Within G0W0+BSE, triclinic Ga₂Al₃InN₆ [#1] is found to have an optical reflectivity at a wavelength of 589 nm of 15.20 % and a real refractive index (589 nm) of 2.278.
Within hybrid DFT (HSE06), a (001) film of Ni4Al (about 7 Å thick, with Ga for the outermost Al) is found to have a calculated band gap Eg of 0.00 eV.
A neutral missing sulfur atom (site 3 of 4) in orthorhombic ordered Cd₀.₈Zn₀.₂S₀.₈Te₀.₂ [#44] (cell size N_atoms = 30) was studied in HISS, where its calculated maximum bandgap in the neighbourhood of the Fermi energy equals 1.900 eV and its calculated highest occupied to lowest unoccupied eigenvalue gap equals 1.900 eV.
Within r²SCAN+SOC, hexagonal Nb₂CuC [#194] is found to have a near-Fermi-level density of states (DOS, window half-width ≈ 0.2 eV) of 0.644 states/eV per atom.
Within r²SCAN+SOC, the (110) surface of Mg3RhCu2 [P4/mmm] (6.6 Å film) is found to have a workfunction of 4.10 eV.
Within GW (G0W0 from r²SCAN), manganese incorporated on the zirconium sublattice in monoclinic ZrGeO₄ [#15] (substituted fraction x = 1/4) is found to have a calculated maximum bandgap in the neighbourhood of the Fermi energy of 2.667 eV and a calculated highest occupied to lowest unoccupied eigenvalue gap of 2.667 eV.
Within hybrid DFT (HSE06), a free-standing 2D crystal of orthorhombic ordered GeS₀.₂₅Se₀.₇₅ [#36] (2L) is found to have a calculated band gap Eg of 1.63 eV. In experiments on GeS0.25Se0.75 (alloy, Pnma), the band gap is 1.27 eV (nanostructure, diffuse reflectance).
tetragonal ordered CoGe₀.₂Si₀.₈(110) surface [#83] (13.6 Å thick film) was studied in hybrid DFT (HSE06) (remark: doubtful: it includes the strain energy of another functional's geometry), where its surface formation energy equals 0.80 J/m2.
tetragonal Ag₂Al(100) surface [#129] (10.0 Å thick film) was studied in hybrid DFT (HSE06), where its workfunction equals 4.13 eV.
CsRbMnI6 [F-43m] was studied in WC, where its net spin moment equals 0.34 μB/atom.
Zirconium incorporated on the titanium sublattice in orthorhombic Ti₂O₃ [#71] (12.5% Zr doping) was studied in r²SCAN+SOC, where its near-Fermi-level density of states (DOS, window half-width ≈ 0.4 eV) equals 0.478 states/eV per atom.
tetragonal PtCuGa₄(101) surface [#123] (13.5 Å thick film) was studied in HISS+SOC, where its near-Fermi-level density of states (DOS, window half-width ≈ 0.2 eV) equals 0.298 states/eV per atom.
Na4AgI5 [R-3m] was studied in hybrid DFT (HSE06), where its calculated lowest direct band-gap energy E_dir equals 3.711 eV.
W2Al [P-3m1] was studied in EAM (force field) (remark: without LO-TO splitting), where its highest phonon wavenumber at q = 0 (without LO–TO splitting) equals 298 cm⁻¹.
orthorhombic TaTiRu₆ [#25] was studied in DFT (r2SCAN), where its ρ equals 12.10 g/cm3, its ⟨dNN⟩ equals 2.618 Å, its unit-cell edge length a equals 4.339 Å, its b equals 5.465 Å, its lattice constant c equals 4.835 Å and its Ru–neighbour distance averaged over the 12 closest atoms equals 2.727 Å.
Within HSE06@PBE, monoclinic Sn₃S₄Se₂ [#12] is found to have a calculated band gap Eg of 1.52 eV.
Within DFT (r2SCAN), a neutral scandium-on-indium antisite in tetragonal ScZr₉In₂ [#123] (24-atom host supercell, chemical potentials taken from the elemental phases) is found to have a formation energy E_f of 1.53 eV.
rhombohedral Ti₂Mo₃(11-20) surface [#166] (6.6 Å thick film) was studied in BEEF-vdW, where its near-Fermi-level density of states (DOS, window half-width ≈ 0.2 eV) equals 1.175 states/eV per atom.
Tin incorporated on the indium sublattice in tetragonal Mg₂Rh₃In [#123] (substituted fraction x = 1/4) was studied in WC (remark: doubtful: it includes the strain energy of another functional's geometry), where its substitution energy equals -0.52 eV.
Within MS-B86bl, hexagonal BaZnGe(11-20) surface [#194] (8.8 Å thick film) is found to have a calculated band gap Eg of 0.19 eV.
orthorhombic MgLa₂(001) surface [#63] (11.4 Å thick film) was studied in vdW-DF (remark: doubtful: it includes the strain energy of another functional's geometry), where its surface formation energy equals 0.84 J/m2.
Within B3PW91, SrO2 [Cmcm] is found to have a calculated maximum bandgap in the neighbourhood of the Fermi energy of 4.816 eV and a calculated highest occupied to lowest unoccupied eigenvalue gap of 4.816 eV.
A neutral cadmium-on-mercury antisite in rhombohedral ordered Hg₀.₅Cd₀.₅S₀.₅Te₀.₅ [#160] (cell size N_atoms = 28) was studied in B3LYP (remark: doubtful: the run may have ended in a false, metastable or unconverged electronic or spin state), where its calculated maximum bandgap in the neighbourhood of the Fermi energy equals 0.476 eV and its calculated highest occupied to lowest unoccupied eigenvalue gap equals 0.476 eV.
orthorhombic Zr₃SnO₈ [#71] was studied in hybrid DFT (HSE06), where its electron band mass equals 0.64 m₀.
A neutral Ta vacancy in TaPd6Bi [P4/mmm] (32-atom cell, from the pure elements) was studied in DFT (LDA) (remark: doubtful: it includes the strain energy of another functional's geometry), where its formation energy E_f equals 2.37 eV.
Within DFT-PBEsol, orthorhombic MoCo₂(001) surface [#63] (6.1 Å thick film) is found to have a ⟨dNN⟩ of 2.449 Å, a distance between the top and bottom atomic planes of the slab of 4.047 Å and a shortest interatomic distance of 2.441 Å.
Within hybrid DFT (HSE06), germanium incorporated on the indium sublattice in a sheet of InS (substituted fraction x = 1/18) is found to have a VBM depth below vacuum of 4.73 eV.
Cd4Zn6Te3SSe6 [Pm] was studied in N12, where its E_f equals -0.49 eV/atom.
Within r²SCAN+D3(BJ)-ATM+SOC, the (100) surface of Zr3Nb2N5 [C2/m] (9.2 Å film) (remark: doubtful: it includes the strain energy of another functional's geometry) is found to have a surface formation energy of 2.79 J/m2.
Within DFT-PBEsol, sulfur incorporated on the oxygen sublattice (site 2 of 3) in orthorhombic Sr₂Cu₃O₅ [#65] (substituted fraction x = 1/20) is found to have a substitution energy of 2.20 eV.
Within SOGGA11, a neutral missing oxygen atom in trigonal RaFeTeO₆ [#149] (27-atom host supercell, chemical potentials taken from the elemental phases) (remark: doubtful: it includes the strain energy of another functional's geometry) is found to have a formation energy E_f of 2.44 eV.
Within DFT (r2SCAN), sulfur incorporated on the nitrogen sublattice (next to 2 Al and 2 Ga) in orthorhombic YGa₂AlN₄ [#25] (25% S doping) is found to have a calculated maximum bandgap in the neighbourhood of the Fermi energy of 1.281 eV and a calculated highest occupied to lowest unoccupied eigenvalue gap of 0.000 eV.